{"compound": "Mn2O3", "space_group": "Pbca", "method": "r²SCAN+D4", "volume [Å³/atom]": 10.3, "experiment": "volume 10.44 Å³/atom (diffraction)"}
{"compound": "rock-salt NaH", "method": "HSE06", "volume [Å³/atom]": 13.9, "experiment": "volume 14.53 Å³/atom (diffraction)"}
{"compound": "Li2PbGeS4", "space_group": "I-42m", "method": "BLYP", "volume [Å³/atom]": 23.2}
{"compound": "wolframite InTaO4", "space_group": "P2/c", "method": "rVV10", "volume [Å³/atom]": 12.6, "experiment": "volume 11.98 Å³/atom (diffraction)"}
{"compound": "orthorhombic YNiAl₂", "space_group": "#63", "method": "r²SCAN+D3", "volume [Å³/atom]": 17.4}
{"compound": "α-FeP₄", "method": "OFR2", "volume [Å³/atom]": 14.3, "experiment": "FeP4 (C2221): volume 14.13 Å³/atom (diffraction)"}
{"compound": "monoclinic Hg₂SO₄", "space_group": "#13", "method": "B3LYP", "volume [Å³/atom]": 18.5, "experiment": "volume 16.61 Å³/atom (diffraction)"}
{"compound": "hexagonal Lu₅Sn₃", "space_group": "#193", "method": "LAK", "volume [Å³/atom]": 27.1}